{"compound": "SrAu2InGa", "space_group": "I-4m2", "method": "DFT (r2SCAN)", "formation energy [eV/atom]": -0.6}
{"compound": "Ti3Al3C5", "space_group": "P63/mmc", "method": "DFT (r2SCAN)", "formation energy [eV/atom]": -0.6}
{"compound": "Cs3Sn2I4Br3", "space_group": "Imm2", "method": "r2SCAN+rVV10", "formation energy [eV/atom]": -1.3}
{"compound": "Y6In2Al", "space_group": "P-62m", "method": "DFT (r2SCAN)", "formation energy [eV/atom]": -0.4}
{"compound": "RaTcH9", "space_group": "P63/mmc", "method": "DFT (r2SCAN)", "formation energy [eV/atom]": -0.3}
{"compound": "Cd(NH3)2Cl2 (diamminecadmium chloride)", "space_group": "C2/m", "method": "r2SCAN+rVV10", "formation energy [eV/atom]": -0.7, "expt.": "Cd(NH3)2Cl2 (Cmmm): formation enthalpy -152 kcal/mol (298 K)"}
{"compound": "KAgZnBr4", "space_group": "P21/m", "method": "r2SCAN+rVV10", "formation energy [eV/atom]": -1.1}
{"compound": "C24H24N10O2Pd", "space_group": "P-1", "method": "r2SCAN+rVV10", "formation energy [eV/atom]": -0.1}
{"compound": "UPtGa5", "space_group": "P4/mmm", "method": "DFT (r2SCAN)", "formation energy [eV/atom]": -0.5}
{"compound": "YPt2Ag", "space_group": "P4/mmm", "method": "DFT (r2SCAN)", "formation energy [eV/atom]": -0.8}
{"compound": "LiSr3In2", "space_group": "P-3m1", "method": "DFT (r2SCAN)", "formation energy [eV/atom]": -0.4}
{"compound": "Pt2Cu5", "space_group": "C2/m", "method": "DFT (r2SCAN)", "formation energy [eV/atom]": -0.1}
{"compound": "VPd12Cu3", "space_group": "P4/mmm", "method": "DFT (r2SCAN)", "formation energy [eV/atom]": -0.1}
{"compound": "Nb2V3Mo6", "space_group": "C2/m", "method": "DFT (r2SCAN)", "formation energy [eV/atom]": -0.1}
{"compound": "Ca2CoAlO5", "space_group": "P1", "method": "r2SCAN+U", "formation energy [eV/atom]": -2.8}
{"compound": "Ti8MnGe2", "space_group": "Immm", "method": "DFT (r2SCAN)", "formation energy [eV/atom]": -0.3}
{"compound": "Mo3Fe8Ru", "space_group": "P3m1", "method": "DFT (r2SCAN)", "formation energy [eV/atom]": 0.1}
{"compound": "MgZnGeO4", "space_group": "Imma", "method": "DFT (r2SCAN)", "formation energy [eV/atom]": -2.1}
{"compound": "C14H10Br2Cu2N4", "space_group": "C2/c", "method": "r2SCAN+rVV10", "formation energy [eV/atom]": 0.0}
{"compound": "Sr2PdCu4Sb3", "space_group": "P-4m2", "method": "DFT (r2SCAN)", "formation energy [eV/atom]": -0.5}
{"compound": "Mg4Ta3NbN8", "space_group": "R-3m", "method": "DFT (r2SCAN)", "formation energy [eV/atom]": -1.3}
{"compound": "BaIrO3 (barium iridate)", "space_group": "P63mc", "method": "DFT (r2SCAN)", "formation energy [eV/atom]": -1.8}
{"compound": "NaAlSeS", "space_group": "Cc", "method": "DFT (r2SCAN)", "formation energy [eV/atom]": -1.3}
{"compound": "K2TlNbO4", "space_group": "Fmm2", "method": "DFT (r2SCAN)", "formation energy [eV/atom]": -2.1}
{"compound": "Tl3AlBr6", "space_group": "Cmc21", "method": "r2SCAN+rVV10", "formation energy [eV/atom]": -1.1}
{"compound": "C2H2O4", "space_group": "Pbca", "method": "r2SCAN+rVV10", "formation energy [eV/atom]": -1.1, "expt.": "formation enthalpy -829 kJ/mol (powder, 298.15 K, solution calorimetry)"}
{"compound": "CaAgAs", "space_group": "P63/mmc", "method": "DFT (r2SCAN)", "formation energy [eV/atom]": -0.9}
{"compound": "La3Mg2Pt3In", "space_group": "Amm2", "method": "DFT (r2SCAN)", "formation energy [eV/atom]": -1.0}
{"compound": "Zr4Cu3P8", "space_group": "P-4m2", "method": "DFT (r2SCAN)", "formation energy [eV/atom]": -0.9}
{"compound": "Sr2Cu2Sn3", "space_group": "Cmcm", "method": "DFT (r2SCAN)", "formation energy [eV/atom]": -0.4}
{"compound": "TiNi15Ge4", "space_group": "P4/mmm", "method": "DFT (r2SCAN)", "formation energy [eV/atom]": -0.3}
{"compound": "YFeC", "space_group": "Imma", "method": "DFT (r2SCAN)", "formation energy [eV/atom]": -0.2}